Formula	Symmetry	Theory	Result	measured
orthorhombic perovskite samarium scandate	-	PBE0	a 5.761 angstrom; lattice parameter b 7.965 angstrom; c-axis length 5.509 angstrom	a = 5.759, b = 7.963, c = 5.528 Å (orthorhombic perovskite, Pnma setting, powder X-ray diffraction, on the paper's own axes)
cesium yttrium zinc selenide CsYZnSe3	No. 63	BLYP	a 4.282 angstrom; lattice parameter b 16.693 angstrom; c-axis length 11.261 angstrom	a = 4.141, b = 15.815, c = 10.928 Å (153 K, diffraction, on the paper's own axes)
Er3Al5O12 garnet	-	DFT (PBE)	a 12.047 angstrom	a = 11.98 Å (garnet)
barite-type strontium sulfate	-	hybrid DFT (HSE06)	a 8.376 angstrom; lattice parameter b 5.415 angstrom; c-axis length 6.905 angstrom	a = 8.371, b = 5.355, c = 6.87 Å (diffraction, on the paper's own axes)
HoPO4	I41/amd	r2SCANh	a 6.847 angstrom; c-axis length 5.983 angstrom	a = 6.901, c = 6.031 Å (zircon)
orthorhombic LuFeO3	-	LAK	a 5.600 angstrom; lattice parameter b 7.636 angstrom; c-axis length 5.241 angstrom	a = 5.215, b = 5.554, c = 7.564 Å (orthorhombic perovskite, Pbnm setting, powder XRD, on the paper's own axes)
GdIn3 intermetallic	No. 221	vdW-DF3-opt2	a 4.625 angstrom	a = 4.61 Å (AuCu3 type, X-ray diffraction)
Ni2TiIn	Fm-3m	revTPSS	a 6.032 angstrom	a = 6.098 Å (X-ray diffraction)